Fe<sub>2</sub>CoNi(110) (P4/mmm, tetragonal) (4.1 Å thick) was studied in GGA-PBE, where its magnetic moment equals 2.06 Bohr magnetons per atom. A germanium-for-indium substitution in Ga<sub>2</sub>InN<sub>3</sub> (P3m1, trigonal) (substitution level 1/4) was studied in RPBE+D3 (remark: doubtful: it includes the strain energy of another functional's geometry), where its substitutional energy equals -0.26 eV. Within Stillinger-Weber (force field), CdZnS<sub>2</sub> (P3m1, trigonal) is found to have a volume per atom of 22.2 Å³ per atom. A sheet of 3R-MoS2 (R3m) (2 layers) was studied in PBE+D3(BJ), where its cleaving energy equals 0.55 J/m^2. A titanium-for-manganese substitution (site 1 of 2) in triclinic Mn<sub>4</sub>Al<sub>11</sub> (substitution level 1/8) was studied in GGA-PBE, where its lattice parameter a equals 5.018 Å, its b-axis length equals 5.115 Å, its c lattice constant equals 8.883 Å, its avg. dopant–NN distance (10 neighbors) equals 2.713 Å and its ΔV<sub>atom</sub>/V<sub>atom</sub> equals 2.376 %. Within SevenNet-0 (machine-learned potential), PbCdTe<sub>2</sub>(11-20) (R-3m, rhombohedral) (6.5 Å thick) is found to have a surface energy γ of 0.25 J/m^2. Within DFT-LDA, neutral antisite arsenic on the antimony sublattice in GaBAsSb (R3m, rhombohedral) (28-atom supercell) is found to have a mean outward displacement of first-shell atoms from the defect site of -0.125 Å and a displacement d<sub>max</sub> of the most displaced host atom of 0.126 Å. Within PBE0, TiSi<sub>3</sub>C<sub>4</sub> (Pmm2, orthorhombic) is found to have a computed widest DOS gap near the Fermi level E<sub>F</sub> of 2.884 eV and a computed HOMO-LUMO gap of 2.884 eV. Sr<sub>2</sub>FeO<sub>3</sub>Cl(100) (P4/nmm, tetragonal) (9.7 Å thick) was studied in r2SCAN meta-GGA (remark: not the ground state; doubtful: it includes the strain energy of another functional's geometry), where its surface energy γ equals 0.90 J/m^2. VWSi<sub>2</sub>C<sub>4</sub> (P3m1, trigonal) was studied in PBE+rVV10L, where its electronic DOS in a window of about ±0.4 eV centered on the Fermi energy equals 0.472 states/eV per atom. Within SevenNet-l3i5+D3(BJ) (machine-learned potential), neutral hydrogen in an interstitial position in hexagonal WSi<sub>2</sub> (27-atom supercell, W-rich conditions) is found to have a defect formation enthalpy ΔH<sub>f</sub> of 1.42 eV. Within PET-OMat-S (machine-learned potential), the (100) surface of BaFe2PAs (I4mm) (5.7 Å film) is found to have a surface energy γ of 1.13 J/m^2. LiPbOI(010) (C2/m, monoclinic) (8.1 Å thick) was studied in GGA-PBE, where its avg. NN distance r<sub>NN</sub> equals 2.145 Å, its geometric slab thickness excluding atomic radii equals 6.234 Å and its shortest interatomic contact equals 1.785 Å. Neutral antisite lithium on the yttrium sublattice in monoclinic LiYO<sub>2</sub> (32-atom cell, chemical potentials of the pure elements) was studied in DFT-LDA (remark: doubtful: it includes the strain energy of another functional's geometry), where its defect formation enthalpy ΔH<sub>f</sub> equals 9.33 eV. Within DFT-LDA, Ta2W2CN3 (Cmm2) is found to have a lattice parameter a of 5.645 Å, a b-axis length of 5.797 Å and a c lattice constant of 5.002 Å. Sn<sub>2</sub>Sb<sub>2</sub>Se<sub>5</sub>(010) (Cm, monoclinic) (8.9 Å thick) was studied in GGA-PBE, where its electron affinity equals 4.46 eV. Within GGA-PBEsol, TlVO<sub>3</sub>(010) (Pbcm, orthorhombic) (5.5 Å thick) is found to have a computed E<sub>g</sub>^dir of 3.096 eV. A (110) film of AuCu (about 10 Å thick, with Ni for the outermost Au) was studied in GGA-PBEsol (remark: doubtful), where its thickness between the outermost atoms equals 7.674 Å. Within DFT-LDA, a neutral Al-on-Bi antisite in rhombohedral BiAlO3 (R3c) (40-atom cell, from the pure elements) (remark: doubtful: it includes the strain energy of another functional's geometry) is found to have a defect formation enthalpy ΔH<sub>f</sub> of -1.96 eV. A (110) thin film of NiAl (with a thickness of about 8 Å) was studied in GGA-PBE, where its electronic DOS in a window of about ±0.2 eV centered on the Fermi energy equals 0.507 states/eV per atom. Within MS2, a neutral K vacancy in cubic K2SiF6 (Fm-3m) (36-atom cell) is found to have a computed widest DOS gap near the Fermi level E<sub>F</sub> of 8.291 eV and a computed HOMO-LUMO gap of 0.000 eV. In experiments on undoped K2SiF6 (Fm-3m), the optical gap is 9.6 eV (powder, 7.3 K, exciton peak in synchrotron VUV luminescence excitation spectrum). A neutral Li interstitial in CoV2O4 (Fd-3m) (28-atom cell) was studied in r2SCAN meta-GGA (remark: doubtful: the result may have an error that comes from the set-up or the analysis), where its net spin magnetic moment per cell equals 27.76 Bohr magnetons. HfThSi<sub>2</sub>O<sub>8</sub> (I-4m2, tetragonal) was studied in LAK, where its orientationally averaged effective hole mass (harmonic average) equals 1.269 m₀. A nanosheet of MgFeClI<sub>3</sub> was studied in GGA-PBEsol, where its max. atomic spin moment m<sub>s</sub> equals 3.375 Bohr magnetons.